First-principles data

Task: estimate the r2SCAN with HSE06 band edges result for V_I in Bi2DyIO4 (P4/mmm) (growth conditions most conducive to defect formation).
Answer: ΔHf (EF = E_VBM + Eg/2) -0.73 eV

Task: estimate the HSE06 result for the (100) Au3Bi4La3 surface (I-43d) (terminated by 2 Bi, with La2Au2 beneath, from the bulk band edges).
Answer: ionization potential 4.44 eV

Task: estimate the r2SCAN with HSE06 band edges result for Ni_Ca in Ag2CaO4 (I41/a) (assuming phase equilibrium with the bulk decomposition products).
Answer: ΔHf (EF = E_VBM + Eg/2) 2.38 eV

Task: estimate the r2SCAN with HSE06 band edges result for Cl_O in pseudowollastonite-type barium metagermanate (at (0.22, 0.41, 0.39), Wyckoff 8f, defect E_form minimized over allowed chemical potentials).
Answer: defect formation energy at the valence band maximum (q = +1) -1.32 eV, defect formation energy at the valence band maximum (q = 0) 2.13 eV and defect formation energy at the valence band maximum (q = -1) 5.03 eV

Q: What does HSE06 give for the (001) magnesium pyrovanadate surface (C2/c) (Mg-terminated, with O beneath, from the bulk band edges)?
A: The CBM depth below vacuum is 3.92 eV.

Q: What does HSE06 give for H migration by the interstitial mechanism in ZrO2 (monoclinic, charge -1) (remark: this method missed its lab check)?
A: The ΔEm for migration in the (1 0 0) plane is 1.50 eV.

Q: What does r²SCAN give for the (20-1) La2Pd2Y3 surface (C2/m) (La-terminated, with Y beneath)?
A: The mean in-plane tensile surface stress is 0.1 N/m.

Task: estimate the r2SCAN+rVV10 result for ordered HfTe0.5Se1.5 (P-3m1).
Answer: monolayer thickness t (top to bottom atomic plane) 3.71 angstrom, monolayer strain on release from the crystal 0.0 %, bulk interlayer spacing 6.44 angstrom and shortest interlayer contact 3.77 angstrom

Task: estimate the HSE06 result for H_i in CdCu2GeS2Te2 (C2).
Answer: (0/+) defect level above the top of the valence band 1.04 eV and (0/+) defect level below the bottom of the conduction band 0.00 eV

Q: What does HSE06 give for the (201) surface of Sr3CaO4 (Cmmm) (ending in Sr3CaO4 over Sr3CaO4, from the bulk band edges)?
A: The CBM depth below vacuum is -0.18 eV.

Q: What does r2SCAN+rVV10 with HSE06 band edges give for Nb_W in I-copper tungsten sulfide (I-42m) (growth conditions most conducive to defect formation)?
A: The ΔHf (EF = E_VBM + Eg/2) is 0.35 eV.

Q: What does r²SCAN give for the (110) Ge12Ni19 surface (C2) (Ni6Ge2-terminated, with NiGe2 beneath)?
A: The workfunction is 4.85 eV.

Task: estimate the r²SCAN result for the (111) cubic Laves phase Fe2Hf surface (Hf-terminated, with Fe beneath).
Answer: workfunction 3.81 eV

Q: What does r2SCAN with HSE06 band edges give for a substitutional vanadium impurity at the Sn site in stannite-type copper zinc tin selenide (growth conditions most conducive to defect formation)?
A: The defect formation energy at the valence band maximum (q = +1) is 1.29 eV, the defect formation energy at the valence band maximum (q = 0) is 1.21 eV and the defect formation energy at the valence band maximum (q = -1) is 1.84 eV.

Q: What does r2SCAN+rVV10 give for KAl2(PO4)2F·4H2O (Pba2)?
A: The atomic volume is 9.5 Å³ per atom.
In experiments on it, the volume is 9.66 Å³/atom (diffraction).

Task: estimate the r²SCAN result for the (101) surface of BaPd2P2 (P4/mmm) (ending in Pd over P and, on the other side, ending in P over BaPd).
Answer: mean specific surface energy 0.86 J m⁻² and average isotropic surface stress (positive = tensile) 0.9 N/m